* Cr2NaO4 (space group Fd-3m), (311) facet: r²SCAN non-dissociative H2 adsorption energy with the r2SCAN functional -0.16 eV
* In5S8Tl3 (space group Cc): r²SCAN elastic shear modulus 9 GPa, Young modulus 23 GPa
* Au2BaS4Sn (space group C222_1): r²SCAN computed smallest direct gap 1.47 eV
* AgMoO8TeV (space group P-1): r²SCAN enthalpy of formation -1.7 eV/atom
* N4P2Sn (space group Cmm2), (111) facet: r2SCAN+rVV10 (remark: may be polar) surface energy 1.6 J/m²
* Hf3N3Pb2Sc (space group Pmm2): r²SCAN computed electronic band gap 0.0 eV
* YCrO3 (space group Pnma): r2SCAN+U maximum on-site magnetic moment 2.38 μ_B, μ0M 0.00 T, E(lowest non-FM order) − E(FM) -25 meV per magnetic atom; vs experiment: ordered moment = 2.45 μB (orthorhombic perovskite, for Cr, 12 K, neutron powder diffraction)
* Mg23N16Pt (space group P1): r2SCANh enthalpy of formation -0.8 eV/atom
* Fe3Pt4Al (space group P4/mmm): r²SCAN bulk modulus B0 214 GPa
* Al3Sr (space group Cmcm), (100) facet: r²SCAN work function Φ 3.3 eV
* B2O12Te3 (space group R-3m): HSE06 net magnetization 0.0 μ_B/atom
* C4Sc2V3 (space group I4/m): r²SCAN enthalpy of formation -0.6 eV/atom
* RbKSn2O3 (space group P213): HSE06 computed smallest direct gap 1.97 eV, computed fundamental gap including spin–orbit effects 1.83 eV
* Cu3Ni16O19 (space group R3): r2SCAN+U atomic volume 9 Å³/atom
* AgS2O7 (space group C2/c), (110) surface, on: anion: r²SCAN H adsorption energy at an anion site -1.23 eV
* Co2Si2Th (space group I4/mmm): r²SCAN calculated density 8.62 g cm⁻³, energy above the convex hull of competing phases -103 meV atom⁻¹, atomisation energy per atom 5.69 eV/atom, DOS at EF 0.52 per eV per atom
* Au2Br2Cs3K (space group P4/mmm), calcium at the potassium position: a hydrogen-like model (on r2SCAN+rVV10's band mass) (remark: a hydrogen-like estimate) dopant donor ionization energy EC − ED 0.12 eV, distance of the deepest charge transition level from the closer band edge 0.12 eV
* HfOs8Sc3 (space group P3m1), (10-13) facet: r²SCAN surface energy 2.6 J/m²
* Ba25PbF54 (space group Imm2): r²SCAN calculated density 4.86 g cm⁻³, energy above the convex hull of competing phases 31 meV atom⁻¹, atomisation energy per atom 5.30 eV/atom
* 3C-CSi: GW (G₀W₀@r2SCAN) computed electronic band gap 2.6 eV; vs experiment: band gap = 2.3 eV (β (cubic, 3C))
* CdSiAs2 (space group P-4m2): r2SCAN+rVV10 enthalpy of formation -0.1 eV/atom; vs experiment: CdSiAs2 (I-42d): formation enthalpy = -74.5 kJ/mol
* Zn4GeTe5 (space group Imm2): r2SCAN+rVV10 net magnetization 0.0 μ_B/atom
* Ga2N4SnZn (space group Pc), antisite zinc on the gallium sublattice: the study of a defect (r2SCAN, against HSE06's band edges) defect formation enthalpy at mid-gap EF under the growth conditions most favourable to the defect 1.06 eV
* Ni2SY2 (space group R-3m): PBEsol atomic volume 19 Å³/atom